DFT results

- Ru5HfN6 [P-6m2]: DFT-r2SCAN volume per atom 13.5 Å³/atom
- ZnMgTe2 [P3m1]: r2SCAN+D3(BJ) volume per atom 30.6 Å³/atom
- Ti3HfSi4 [Pmmm], (001) in-plane biaxial strain of -1%: PET-MAD-S 1.6 (machine-learned potential) volume per atom 15.0 Å³/atom
- Cu4Sn4AsP3 [P-43m]: MACE-MPA-0 (machine-learned potential) volume per atom 21.5 Å³/atom
- antifluorite dipotassium sulfide: PET-MAD-S 1.6+D3(BJ) (machine-learned potential) volume per atom 32.7 Å³/atom; vs observed: volume = 33.65 Å³/atom (diffraction)
- HfNbSi2O8 [I-4]: SevenNet-0 (machine-learned potential) volume per atom 9.8 Å³/atom
- Co4GeSi3 [R3], +2% uniaxial strain along [11-20]: DFT-r2SCAN volume per atom 11.0 Å³/atom
- CuAgNi [I4mm], at a pressure of 3 GPa: DFT (LDA) volume per atom 12.1 Å³/atom
- yttrium nickel borocarbide (YNi2B2C) [I4/mmm], at a pressure of 15 GPa: DFT-PBEsol volume per atom 9.9 Å³/atom
- thallium tetrafluoroaluminate (TlAlF4) [P4/mmm], +1.5% axial strain in the [001] direction: PET-OMAD-S (machine-learned potential) volume per atom 14.2 Å³/atom; vs observed: unstrained TlAlF4 (P4/mmm): volume = 13.87 Å³/atom (diffraction)
- SnSi5 [Imm2], at 1.5 GPa: DFT-PBEsol volume per atom 21.7 Å³/atom
- MoTaN2 [P-3m1], (10-10) in-plane biaxial strain of +1.6%: PET-OMAD-S (machine-learned potential) volume per atom 10.4 Å³/atom
- indium(I) chloride (InCl) [Cmcm], -2.4% axial strain in the [010] direction: PET-OMAD-S (machine-learned potential) volume per atom 27.4 Å³/atom; vs observed: unstrained InCl (P213): volume = 29.56 Å³/atom (diffraction)
- Pd4Y3 [R-3]: DFT-r2SCAN volume per atom 20.6 Å³/atom
- Cr2Ta2CN3 [C2/m]: DFT-PBEsol volume per atom 9.3 Å³/atom
- titanium (Ti) [Fm-3m]: DFT-PBEsol volume per atom 16.7 Å³/atom; vs observed: Ti (P63/mmc): volume = 17.66 Å³/atom (diffraction)